First-principles data

Compound, Symmetry, System, measured, Method, Result
InCdAlO4, #160, at 7.5 GPa, -, PBEsol, lattice constant a 3.261 Å; lattice constant c 26.70 Å; density 6.448 g/cm³; mean distance to the nearest neighbour 1.966 Å; mean distance from the Al site to its 5 nearest neighbours 1.869 Å
WReS3Se, -, "sheet, +1.5% uniaxial strain in its plane, at right angles to a shortest lattice vector", -, PBE, lattice constant a 3.171 Å; lattice constant b 5.641 Å; mean distance to the nearest neighbour 2.424 Å; height between the outermost atoms 3.420 Å; shortest distance from Se to its first shell of neighbours 2.521 Å; longest distance from Se to its first shell of neighbours 2.543 Å
Ni3Pt2Fe3, #47, biaxially strained by -0.5% in the (010) plane, -, PBEsol, lattice constant a 3.614 Å; lattice constant b 3.684 Å; lattice constant c 7.194 Å; density 12.72 g/cm³; mean distance to the nearest neighbour 2.548 Å; shortest distance from Pt to its first shell of neighbours 2.543 Å
PtTl2, I4/mcm, -, "a = 6.822, c = 5.563 Å (CuAl2 type)", PBE, lattice constant a 7.043 Å; lattice constant c 5.658 Å; density 14.29 g/cm³; mean distance to the nearest neighbour 2.942 Å
ordered Ba0.5Sr0.5HfO3, #225, -, -, r2SCAN, lattice constant a 8.271 Å; density 7.958 g/cm³; mean distance to the nearest neighbour 2.239 Å; shortest distance from Ba to its first shell of neighbours 2.924 Å; longest distance from Ba to its first shell of neighbours 2.924 Å
Cd2BaSb2, #164, -, "a = 4.77, c = 8.08 Å (single crystal, single-crystal X-ray diffraction)", PBEsol, lattice constant a 4.771 Å; lattice constant c 7.975 Å; density 6.397 g/cm³; mean distance to the nearest neighbour 2.995 Å
CoLiK2P2, #72, -, -, PBE, lattice constant a 5.972 Å; lattice constant b 14.87 Å; lattice constant c 5.898 Å
ZnCs4Cl6, #229, -, -, PBEsol, lattice constant a 9.587 Å; density 3.052 g/cm³; mean distance to the nearest neighbour 2.826 Å; shortest distance from Cs to its first shell of neighbours 3.391 Å; longest distance from Cs to its first shell of neighbours 3.391 Å
Lu4MnGe8, Pmm2, -, -, PBE, lattice constant a 3.956 Å; lattice constant b 4.117 Å; lattice constant c 15.73 Å
hexagonal cadmium sulfide, -, biaxially strained by +2% in the (0001) plane, "unstrained CdS (P63mc): density 4.82 g/cm³ (300 K); unstrained CdS (wurtzite, P63mc): a = 4.14, c = 6.75 Å", PBE, lattice constant a 4.284 Å; lattice constant c 6.709 Å; density 4.501 g/cm³; mean distance to the nearest neighbour 2.582 Å; shortest distance from Cd to its first shell of neighbours 2.582 Å; longest distance from Cd to its first shell of neighbours 2.591 Å
ordered Ga0.5Al0.5N, #156, biaxially strained by -2.4% in the (11-20) plane, -, PBE, lattice constant a 3.130 Å; lattice constant c 10.03 Å; density 4.774 g/cm³; mean distance to the nearest neighbour 1.900 Å; shortest distance from Ga to its first shell of neighbours 1.924 Å; longest distance from Ga to its first shell of neighbours 1.957 Å
W4Ti, #69, biaxially strained by -1.6% in the (001) plane, -, PBEsol, lattice constant a 3.096 Å; lattice constant b 4.407 Å; lattice constant c 22.58 Å; density 16.89 g/cm³; mean distance to the nearest neighbour 2.693 Å; shortest distance from W to its first shell of neighbours 2.693 Å
PbC2O4, P-1, -1% biaxial strain in the (001) plane, -, rev-vdW-DF2, lattice constant a 5.477 Å; lattice constant b 5.610 Å; lattice constant c 6.913 Å; density 5.365 g/cm³; mean distance to the nearest neighbour 1.439 Å; shortest distance from C to its first shell of neighbours 1.259 Å
Mn3LuY2O9, #185, -, -, PBE+U, lattice constant a 6.163 Å; lattice constant c 11.49 Å
Bi2MnCrYb, #156, biaxially strained by +3% in the (0001) plane, -, PBE, lattice constant a 4.566 Å; lattice constant c 7.620 Å; density 8.423 g/cm³; mean distance to the nearest neighbour 2.876 Å; shortest distance from Bi to its first shell of neighbours 2.787 Å; longest distance from Bi to its first shell of neighbours 2.854 Å
Bi2PbTe4, #119, -, "Bi2PbTe4 (trigonal, R-3m): density 7.93 g/cm³ (X-ray density)", PBE, lattice constant a 6.373 Å; lattice constant c 12.76 Å; density 7.280 g/cm³; mean distance to the nearest neighbour 3.144 Å